Computed values

Calculations on NiFeNbO4F2 in Pm with r2SCAN+U yield a bulk modulus of 164 GPa. Calculations on tetragonal ZnYAsO in P4/nmm with r2SCAN+rVV10 yield a bulk modulus of 86 GPa. With GGA-PBEsol, we obtain for tetragonal CuTbAs2 in P4/nmm a bulk modulus of 101 GPa. With r²SCAN, we obtain for wurtzite CdSe in P63mc a bulk modulus of 51 GPa. Experimentally, it has a bulk modulus of 53 GPa (wurtzite). With r2SCAN+rVV10, we obtain for triclinic Ge2Te3 in P-1 a bulk modulus of 14 GPa. With r²SCAN, we obtain for delafossite InAgO2 a bulk modulus of 127 GPa. With r2SCAN+rVV10, we obtain for trigonal Mg5BaSb4 in P-3m1 a bulk modulus of 44 GPa. Calculations on orthorhombic BeCd3O4 in Pmn2_1 with r²SCAN yield a bulk modulus of 129 GPa. Calculations on trigonal Bi2Mg2La in P-3m1 with r²SCAN yield a bulk modulus of 46 GPa. Calculations on LiSrVF6 in P-31c with r²SCAN yield a bulk modulus of 61 GPa. Calculations on orthorhombic Cd3SeS2 in Imm2 with r²SCAN yield a bulk modulus of 57 GPa. Calculations on cubic In7Ni3 in Im-3m with r²SCAN yield a bulk modulus of 88 GPa. With DFT-LDA, we obtain for Y4S5 in I4/m a bulk modulus of 85 GPa. Calculations on monoclinic WSc2C2 in C2/m with r²SCAN yield a bulk modulus of 156 GPa. With r2SCAN+U, we obtain for Ca4MnTiO8 in P-1 a bulk modulus of 147 GPa. Calculations on monoclinic ZrCrO4 in C2/c with r2SCAN+U yield a bulk modulus of 237 GPa. Calculations on cubic In3HgIr in Pm-3m with r²SCAN yield a bulk modulus of 67 GPa. Calculations on tetragonal Y4Te7 in P-42m with r2SCAN+rVV10 yield a bulk modulus of 60 GPa. Calculations on orthorhombic Zn2Ag4Sc3 in Cccm with r2SCAN+rVV10 yield a bulk modulus of 89 GPa. Calculations on stannite SnFeCu2Te4 with r²SCAN yield a bulk modulus of 51 GPa. Calculations on trigonal Al4TiC4 in P-3m1 with r²SCAN yield a bulk modulus of 188 GPa. With r2SCAN+rVV10, we obtain for tetragonal CdBi2O2Se2 in P-4m2 a bulk modulus of 78 GPa. Calculations on tetragonal InNaTe2 in I-42d with r2SCAN+rVV10 yield a bulk modulus of 20 GPa. With r²SCAN, we obtain for rhombohedral Fe17Y2 a bulk modulus of 136 GPa.